## Ag2SnTe3 [Cc]
PBEsol results
mean distance from the Sn site to its 4 nearest neighbours: 2.812 Å

## Sc$_2$Se$_2$Te, 2D sheet, +1.2% equibiaxial in-plane strain
PBE+SOC results
computed smallest direct gap: 1.180 eV

## TiHf$_2$NbSi$_8$ [Pmm2, No. 25]
PW91 results
volume: 16 Å³ per atom

## wurtzite Si$_{0.5}$Ge$_{0.5}$ [P6$_3$mc, No. 186]
LDA results
lowest optical phonon at the zone centre (negative if imaginary): 66.07 cm⁻¹

## Ta5Nb [P2/m], -2.4% uniaxial strain along [001]
PBEsol results
volume: 18 Å³ per atom

## PdInSn$_2$ [P-3m1, No. 164], under biaxial strain of -1.2% in the (10-10) plane
PBEsol results
density of states within about 0.2 eV of the Fermi level: 0.395 states/eV per atom
mean Fermi velocity: 7.452 10⁵ m/s
energy relative to the unstrained cell: 1.663 meV/atom
mean in-plane stress, positive in tension: -0.992 GPa

## ZrTi3N4 [C2/m]
PET-OMat-S (machine-learned potential) results
volume: 10 Å³ per atom

## wurtzite cadmium oxide
PBE results
lowest optical phonon at the zone centre (negative if imaginary): 55.52 cm⁻¹

## PtSSe, 2D sheet
HSE06@PBE results
remark: doubtful
electron affinity: 4.7 eV

## gallium selenide (GaSe), 2D sheet, +0.75% equibiaxial in-plane strain
PET-OMat-S (machine-learned potential) results
energy relative to the unstrained cell: 0.944 meV/atom
mean in-plane stress, positive in tension: 0.623 N/m

## zinc blende aluminum phosphide [F-43m, No. 216], biaxially strained by +2.4% in the (110) plane, cell otherwise fixed
GW (G0W0 from PBE) results
computed smallest direct gap: 3.441 eV
experiment: unstrained AlP (F-43m): smallest direct gap 3.56 eV (300 K)

## CdMg4SSe4 [Imm2]
PET-OMat-S (machine-learned potential) results
bulk modulus: 47 GPa

## Ca$_2$TiSnO$_6$ [P4/mmm, No. 123]
r²SCAN results
remark: doubtful
hole mass (harmonic mean over directions): 1.157 m_e

## Ge$_3$Si$_2$C [Cm, No. 8], under +3% shear between [001] and [010]
GFN1-xTB (tight binding) results
shear stress: 0.711 GPa

## alpha-bismuth oxide [P2$_1$/c, No. 14], under biaxial strain of +1.5% in the (010) plane
AM05 results
hole mass (harmonic mean over directions): 1.193 m_e

## LaSc$_3$N$_4$ [Cmmm, No. 65], Imma ordered phase, 42% dissimilar pairs
PBE results
volume: 13 Å³ per atom

## Pr$_2$CN$_2$O$_2$ [P-3m1, No. 164]
PBEsol results
net moment: 0.6 μB per atom

## ScIn2GaN4 [Cm]
LDA results
volume: 14 Å³ per atom

## Ba$_2$TiSnO$_6$ [P4/mmm, No. 123], under an applied pressure of 9 GPa
PBE results
remark: doubtful
mean electron mass: 0.67 electron masses

## SbSe$_2$ [C2/c, No. 15]
HSE06@PBE results
remark: doubtful: the step to a band edge, which was taken from another method's bands, may not hold here
computed band gap: 0.7 eV

## YScInN$_3$ [I4mm, No. 107]
MACE-MPA-0 (machine-learned potential) results
volume: 13 Å³ per atom

## Ag$_2$In$_2$Si [Cm, No. 8]
LDA results
remark: doubtful: the k-mesh, or the interpolation on it, may be too coarse
density of states within about 0.2 eV of the Fermi level: 0.363 states/eV per atom

## ScBi$_2$FeO$_6$ [C2/m, No. 12]
vdW-DF-cx results
volume: 13 Å³ per atom

## Ca$_2$GeCrO$_5$ [Cm, No. 8]
PBE+U results
volume: 14 Å³ per atom

## Pr$_2$V$_9$Rh$_2$Pd [Cmcm, No. 63]
PBE results
lattice constant a: 12.81 Å
lattice constant b: 8.109 Å
lattice constant c: 9.062 Å

## cubic germanium monosulfide [Fm-3m, No. 225], under an applied pressure of 10 GPa
LDA results
volume: 17 Å³ per atom
experiment: GeS (Pnma) at ambient pressure: volume 20.48 Å³/atom (diffraction)

## CaPbTi2O6 [P4mm], -2.4% uniaxial strain along [110]
PBEsol results
hole mass (harmonic mean over directions): 0.711 m_e
energy relative to the unstrained cell: 3.985 meV/atom
uniaxial stress, positive in tension: -4.142 GPa

## Cd$_2$Zn$_3$S$_3$Se$_2$ [R3m, No. 160], under biaxial strain of +1.6% in the (0001) plane
Stillinger-Weber (force field) results
energy relative to the unstrained cell: 5.088 meV/atom
mean in-plane stress, positive in tension: 2.198 GPa

## AgCuAl [Imm2, No. 44]
PBEsol results
density of states within about 0.2 eV of the Fermi level: 0.223 states/eV per atom
mean Fermi velocity: 11.03 10⁵ m/s
shear modulus (Hill average): 37.71 GPa
Young's modulus (Hill average): 103.1 GPa
Poisson's ratio (Hill average): 0.367
longitudinal speed of sound in a polycrystal: 4.800 km/s

## BiSbS2 [P3m1], +3.6% biaxial strain in the (0001) plane
PBEsol+D3 results
computed band gap: 0.0 eV

## BiSb$_3$Te$_6$, 2D sheet
LDA results
lattice constant a: 4.234 Å
lattice constant b: 7.347 Å
mean distance to the nearest neighbour: 2.995 Å
height between the outermost atoms: 7.383 Å

## Mg2Si [Fm-3m]
r²SCAN results
volume: 21 Å³ per atom
experiment: volume 21.22 Å³/atom (diffraction)